Computed values

Task: estimate the DFT-PBEsol result for NbCoCu (Imma) (+2.4% axial strain along [001] at fixed cross-section).
Answer: net magnetization 0.1 Bohr magnetons per atom

Q: What does PBE+D3(BJ) give for TeF4 (P212121) ([001]–[010] shear strain: +1.5%)?
A: The orientationally averaged effective hole mass (harmonic average) is 0.686 m0, the elastic strain energy is 0.206 meV/atom and the shear stress component is 0.265 GPa.

Task: estimate the DFT (LDA) result for calcite CaCO3 (R-3c) (remark: without LO-TO splitting).
Answer: ω_max(Γ) 1469 cm⁻¹
As measured, CaCO3 (calcite, R-3c) has a highest zone-centre phonon of 1440 cm⁻¹ (powder, film, micro-Raman).

Task: estimate the GW (G0W0@LDA) result for AgCu3O2 (R-3m).
Answer: calculated E_gap 1.4 eV

Q: What does optB88-vdW give for W2Se3Te (P3m1) (+2% (0001) biaxial strain)?
A: The orientationally averaged effective hole mass (harmonic average) is 0.771 m0.

Task: estimate the DFT-PBE result for Ca2F3Cl (R3m) (under 6 GPa).
Answer: V/N 16 Å3/atom

Task: estimate the DFT-PBEsol result for BaSrZrRuO6 (Pmmm) (remark: doubtful).
Answer: net magnetization 0.1 Bohr magnetons per atom

Task: estimate the MACE-MPA-0 (machine-learned potential) result for cubic CsPbBr3 (Pm-3m).
Answer: v_L (polycrystal) 2.669 km/s, transverse acoustic velocity v_T in polycrystalline form 1.341 km/s and Θ_D (elastic) 127.3 K

Q: What does DFT-PBE give for TiTaAlC (P63mc)?
A: The V/N is 14 Å3/atom.

Task: estimate the hybrid DFT (HSE06) result for a sheet of V2O5.
Answer: calculated E_gap 3.7 eV

Task: estimate the DFT (LDA) result for Li2Au (I4/mcm).
Answer: average DOS within approximately ±0.2 eV of the Fermi level 0.301 states/eV per atom

Q: What does DFT-PBEsol give for CdZnIn4O8 (F-43m) (+0.75% uniaxial strain along [001])?
A: The elastic strain energy is 0.247 meV/atom and the σ (uniaxial, tension positive) is 0.765 GPa.

Q: What does DFT-PBEsol give for K2IrF6 (P-3m1)?
A: The average DOS within approximately ±0.2 eV of the Fermi level is 0.754 states/eV per atom, the spin polarization around the Fermi energy is -98.43 % and the largest single-site spin moment (m_max) is 0.690 μB.

Q: What does DFT (r2SCAN) give for HfZrCrN3 (I4mm) (remark: doubtful: it includes the strain energy of another functional's geometry)?
A: The formation energy is -1.6 eV/atom.

Task: estimate the DFT-PBEsol result for Sc3In2Al3N8 (C2/m) ([100]–[010] shear strain: +3.38%).
Answer: elastic strain energy 6.403 meV/atom and shear stress component 5.738 GPa

Task: estimate the rSCAN result for CuAu-ordered GaAlAs2 (P-4m2) (-1% biaxial strain in the (001) plane).
Answer: m_e* 0.16 m0

Q: What does DFT (r2SCAN) give for LaSnRuTiO6 (F-43m)?
A: The calculated E_gap is 0.0 eV.

Task: estimate the GW (G0W0@PBE) result for LaScO3 (P3m1).
Answer: calculated E_gap 5.3 eV
Measurements on LaScO3 (Pnma) find a band gap of 6.0 eV (onset of optical conductivity).

Task: estimate the DFT-PBEsol result for MnCoTi2O6 (R3) (remark: not the ground state).
Answer: net magnetization 0.4 Bohr magnetons per atom

Q: What does SevenNet-0+D3(BJ) (machine-learned potential) give for In2Ga3AlN6 (P3m1)?
A: The lowest q = 0 optical phonon frequency ν_opt (minus sign if imaginary) is 56.78 cm⁻¹.

Q: What does DFT-PBEsol give for Pb3CdSeTe3 (Pmmm) (ε_[010] = -3.6%, uniaxial)?
A: The lowest q = 0 optical phonon frequency ν_opt (minus sign if imaginary) is 18.15 cm⁻¹.

Task: estimate the PBE+D3(BJ) result for In3NSb2 (Immm).
Answer: d_max from In to its first coordination shell 2.694 Å

Task: estimate the DFT-PBE result for ScFeCo2 (R-3m).
Answer: formation energy -0.1 eV/atom

Task: estimate the DFT-PBEsol result for GaAlN2 (Pmc21) (remark: without LO-TO splitting).
Answer: ω_max(Γ) 714 cm⁻¹

Q: What does DFT-PBEsol give for rutile TiO2 (P42/mnm) (+0.75% shear strain between [100] and [001])?
A: The calculated E_gap is 1.9 eV.
In experiments on unstrained TiO2 (rutile, P42/mnm), the band gap is 3.1 eV (bulk).

Task: estimate the DFT-PBE result for IrCo (R-3m) (-2.25% biaxial strain in the (0001) plane) (remark: not the ground state).
Answer: V/N 12 Å3/atom

Task: estimate the LDA (VWN) result for Ti12In2GaSn (P-6m2).
Answer: calculated E_gap 0.0 eV

Task: estimate the PET-OMAD-S (machine-learned potential) result for ZrTaMoSi6 (P2).
Answer: bulk modulus B 164 GPa

Task: estimate the PBE0@PBE result for Hf3ZrS6Se2 (Cm) (+2.4% (100) biaxial strain).
Answer: calculated min. direct gap 2.337 eV

Q: What does TPSS give for CdSiMoO6 (P312) (+3.6% axial strain along [1-100] at fixed cross-section)?
A: The calculated min. direct gap is 2.108 eV.

Task: estimate the DFT-PBEsol result for ScAg2 (P6/mmm) (under 3 GPa).
Answer: lowest q = 0 optical phonon frequency ν_opt (minus sign if imaginary) 31.53 cm⁻¹

Q: What does PET-OMAD-S (machine-learned potential) give for W2MoGeSi5 (Cm)?
A: The V/N is 14 Å3/atom.